Calculated properties

Calculations on Hf3CdN4 (space group #221) with mBEEF yield a volume per atom of 11.7 A^3/atom.

With r²SCAN, we obtain for PbGeSi4 (space group Imm2) a theoretical E_gap of 0.24 eV.

Calculations on ordered Cd0.4Hg0.4Zn0.2Se (space group #8) with Stillinger-Weber (force field) (remark: without LO-TO splitting) yield a highest phonon wavenumber at q = 0 (without LO–TO splitting) of 303 cm⁻¹.

Calculations on SrGe2Br6 (space group #12) with SOGGA yield a hole effective mass (harmonic mean over directions) of 1.157 m₀.

Calculations on Rh2Y2Mg (space group #71) with r²SCAN yield a minimum optical phonon frequency ω_min at the Γ point (imaginary modes negative) of 101.3 cm⁻¹.

Calculations on IrNiRu2Sr2As4 (space group #21) (-3.6% (010) biaxial strain) with GGA-PBEsol yield a volume per atom of 18.6 A^3/atom.

Calculations on CrP2 (space group P-6m2) with r²SCAN (remark: doubtful: the gap is so narrow that the bands may be inverted) yield a hole effective mass (harmonic mean over directions) of 0.584 m₀.

Calculations on AuPdBa2P2 (space group #187) (under an applied pressure of 6 GPa) with rev-vdW-DF2 yield a volume per atom of 23.5 A^3/atom.

Calculations on fcc platinum (under biaxial strain of +2.25% in the (111) plane, other dimensions fixed) with PET-OMAD-S (machine-learned potential) yield a strain energy of 24.27 meV per atom and an average in-plane normal stress (+ tensile, − compressive) of 11.00 GPa.

With evGW0@PBEsol, we obtain for β-gallium oxide a theoretical E_gap of 4.37 eV. Experiment gives Ga2O3 (C2/m) a band gap of 4.85 eV (300 K).

With rVV10, we obtain for Mo2WSe2Te4 (space group #187) (-3% (0001) biaxial strain) a strain energy of 23.49 meV per atom and an average in-plane normal stress (+ tensile, − compressive) of -5.191 GPa.

Calculations on NiTiGe (space group #189) with MACE-MPA-0 (machine-learned potential) yield a single-crystal elastic constant C44 of 105.8 GPa, a ν_VRH of 0.295, a polycrystalline P-wave velocity of 6.049 km s⁻¹, a transverse sound velocity v_t of the polycrystalline aggregate of 3.259 km s⁻¹ and a θ_D from elastic constants of 449.7 K.

With r²SCAN, we obtain for bismuth oxysulfide (Bi2O2S) (space group #58) a volume per atom of 18.1 A^3/atom.

Calculations on Ca2MgSe3 (space group Immm) with GGA-PBEsol yield a minimum optical phonon frequency ω_min at the Γ point (imaginary modes negative) of 92.20 cm⁻¹.

With HSEsol, we obtain for orthorhombic nickel germanide (space group #62) ([001] axis strained uniaxially by -1%) a volume per atom of 12.7 A^3/atom. Experimentally, unstrained NiGe (Pnma) has a volume of 13.40 Å³/atom (diffraction).

Calculations on In7As6Sb (space group #160) with PET-OMAD-S+D3(BJ) (machine-learned potential) yield a K_0 of 57 GPa.

With HSE, we obtain for anatase (titanium dioxide) (+0.8% (001) biaxial strain) a theoretical minimum direct band gap of 3.857 eV. Experiment gives unstrained TiO2 (anatase, I41/amd) a smallest direct gap of 3.5 eV.

Calculations on silicon tetrabromide (SiBr4) (space group #121) with M06-SX yield a theoretical minimum direct band gap of 6.155 eV.

With HSE, we obtain for CdCu2GeS2Se2 (space group #42) (-3.6% (001) biaxial strain) (remark: without LO-TO splitting) a highest phonon wavenumber at q = 0 (without LO–TO splitting) of 373 cm⁻¹.

With r²SCAN+D4, we obtain for RbSbTe2 (space group R3m) a ΔH_f of -0.59 eV/atom.

Calculations on PtCu2Fe (space group #123) with EAM (force field) yield an ω_max(Γ) of the simulation cell of 274.8 cm⁻¹.

With GGA-PBEsol, we obtain for TaIrSi2 (space group Pmc21) a bulk resistivity at room temperature of 91.0 micro-ohm cm.

With r²SCAN, we obtain for AuSb (space group #63) a volume per atom of 25.0 A^3/atom.

Calculations on Ag2CdSiSSe3 (space group Cm) (+1% biaxial strain in the (001) plane) with GGA-PBEsol yield a minimum optical phonon frequency ω_min at the Γ point (imaginary modes negative) of 28.59 cm⁻¹.

Calculations on Co2NiAl (space group P4/mmm) (-3% uniaxial strain along [110]) with DFT-LDA yield a N(E) within ~0.2 eV of E_F of 1.190 states/eV per atom, a Fermi velocity averaged over the Fermi surface of 1.997 10⁵ m/s, a DOS spin polarization near E_F of -59.50 %, a maximum local spin moment of 1.183 μB, a strain energy of 8.509 meV per atom and a longitudinal stress in uniaxial tension (+) or compression (−) of -9.495 GPa.

Calculations on KCdI2Br (space group P4/mmm) with DFT-LDA yield a N(E) within ~0.2 eV of E_F of 0.149 states/eV per atom, an arithmetic mean of the Voigt and Reuss shear moduli of 11.40 GPa, a VRH Young's modulus of 30.09 GPa, a single-crystal elastic constant C11 of 51.26 GPa, a single-crystal elastic constant C12 of 16.04 GPa and a single-crystal elastic constant C13 of 15.02 GPa.

With HISS, we obtain for SrGeCl6 (space group #225) a theoretical E_gap of 3.78 eV.

Calculations on SnSi7 (space group Cm) with M06-2X yield a theoretical E_gap of 2.57 eV.

With MACE-MPA-0 (machine-learned potential), we obtain for NbSi2C3 (space group #186) an arithmetic mean of the Voigt and Reuss shear moduli of 75.66 GPa, a VRH Young's modulus of 194.9 GPa, a single-crystal elastic constant C11 of 279.2 GPa, a single-crystal elastic constant C12 of 104.7 GPa, a single-crystal elastic constant C13 of 88.70 GPa and a single-crystal elastic constant C33 of 257.3 GPa.

With DFT-LDA, we obtain for Ba3As2 (space group P-3m1) a ΔH_f of -1.12 eV/atom.

Calculations on Ag8CuNi (space group Cmmm) (-1.5% biaxial strain in the (001) plane) with HSE yield a N(E) within ~0.2 eV of E_F of 0.244 states/eV per atom, a strain energy of 2.373 meV per atom and an average in-plane normal stress (+ tensile, − compressive) of -1.590 GPa.

With revM06, we obtain for Al5NP3As (space group #160) a theoretical E_gap of 2.19 eV.